First-principles data

| crystal | symmetry | system | method | V/N [Å^3/atom] | experiment |
|---|---|---|---|---|---|
| NiAgSrAs₂ | I4̄m2 | +1% (001) biaxial strain | MACE-MPA-0 (machine-learned potential) | 20.6 | - |
| L10 FeNi | - | under an applied pressure of 6 GPa | EAM (force field) | 10.9 | FeNi (P4/mmm) at ambient pressure: volume 11.49 Å³/atom (diffraction) |
| TiSn | P63/mmc | - | PBEsol | 24.5 | - |
| Ru₂SrBaO₆ | Amm2 | +1% (010) biaxial strain | PBEsol | 12.6 | - |
| B₂NP | P3m1 | - | LDA | 8.5 | - |
| α-lithium aluminate | R3̄m | under uniaxial strain of -0.5% in the [0001] direction | PET-OMat-S (machine-learned potential) | 8.2 | unstrained LiAlO2 (P41212): volume 10.43 Å³/atom (345 K, diffraction) |
| glaserite-type Cr₂NaK₃O₈ | - | - | r2SCAN | 15.7 | volume 15.97 Å³/atom (diffraction) |
| PdTi₂ZrSi₄ | Pmmm | - | r2SCAN | 15.2 | - |